* SnFeBe4 (F-43m): LAK volume 10.1 Å³ per atom
* niobium(II) sulfide (NbS) (P-6m2), (10-10) in-plane biaxial strain of -2%: HSE06 volume 14.9 Å³ per atom [lab value: unstrained NbS (P-6m2): volume = 15.55 Å³/atom (diffraction)]
* SnHf2S5Se (P3m1): rev-vdW-DF2 volume 22.8 Å³ per atom
* WNb3C2N2 (P3m1): SCAN volume 10.6 Å³ per atom
* Zr2Ta3NbN2 (P4mm), +0.8% biaxial strain in the (001) plane: r²SCAN+SOC volume 15.5 Å³ per atom
* Sn3Si2 (R-3m), -2% biaxial strain in the (0001) plane: r²SCAN volume 27.9 Å³ per atom
* Mg4Ge3Se5Te2 (R3m): HSE06 volume 22.7 Å³ per atom
* LaY3Ge2Mo2O16 (C2), (010) in-plane biaxial strain of +1.5%: MACE-MPA-0 (machine-learned potential) volume 13.0 Å³ per atom